Simulation summary

formula	symmetry	method	result	experimental value
sodium silver oxide (NaAg2O4)	I4_1/a	r2SCAN	enthalpy of formation -0.34 eV/atom	-
CsY14Ge12Te2	Immm	r2SCAN	mass density 5.82 g/cm³; energy above the convex hull of competing phases 55 meV per atom; crystal binding energy relative to isolated atoms 4.80 eV/atom; electronic DOS g(E_F) 0.49 per eV per atom	-
double perovskite strontium yttrium niobate	-	PBEsol	average volume per atom 13.9 Å³ per atom	volume = 14.05 Å³/atom (293 K, diffraction)
CuInSiS4	I-4	r2SCAN+rVV10	calculated VBM–CBM gap 1.97 eV	-